Calculated properties

BaInBO3F2 in P-62c, Zn substituting for B, 1 in 6; r2SCAN (remark: doubtful: it includes the strain energy of another functional's geometry); substitution energy 6.69 eV
2H-AlN (10-10) surface, 10.8 Å film; PBEsol; ionization energy 5.71 eV; vs observed: AlN (P63mc): ionisation energy 9.5 eV (air-exposed epitaxial film, unchanged after sputter and anneal, synchrotron ARUPS)
monoclinic KO3Cl (010) surface in P2_1/m, monoclinic, 16.8 Å film; LDA; calculated band gap 5.11 eV; vs observed: bulk KO3Cl (P21/m): band gap 8.0 eV (reflection and photoemission yield spectra)
Hf2Se3S3 in Pm, sheet, 1 layer; vdW-DF-C09 (remark: doubtful); ionization energy 5.65 eV
orthorhombic PdS2 in Pbca, sheet, 2 layers; rev-vdW-DF2; ionization energy 5.39 eV
MoCoGe in P31m, trigonal, silicon on the germanium site (Si_Ge) (next to 3 Co and 6 Mo), 1 in 9; PBE; lattice constant a 6.076 Å; lattice constant c 3.810 Å; mean distance from the doped site to its 9 nearest neighbours 2.494 Å; change in volume per atom -0.679 %
CdI2 in R3m, rhombohedral; r2SCAN+rVV10 (remark: doubtful: the result may have an error that comes from the set-up or the analysis); mean electron mass 0.58 m_e
IrCo3 in P-6m2, hexagonal; PBE; density of states within about 0.4 eV of the Fermi level 1.144 states/eV per atom; spin polarisation near the Fermi level -15.64 %; largest spin moment on one atom 1.730 μB
Sn3Te4Se2, sheet; PBEsol; ionization energy 5.27 eV
MgAl3B8 in P6/mmm, hexagonal, lead on the magnesium site (Pb_Mg), 1 in 4; PBE; substitution energy 4.01 eV
Ba2SrTi3O9 in P-3m1, trigonal; SevenNet-0 (machine-learned potential); energy of formation -3.14 eV/atom
alpha-GeTe, arsenic on the tellurium site (As_Te), 1 in 16; r2SCAN (remark: doubtful); calculated widest gap near the Fermi level 0.555 eV; vs observed: undoped GeTe (R3m): optical gap 0.8 eV (crystalline, approximate absorption edge, probably Burstein-shifted above the true gap)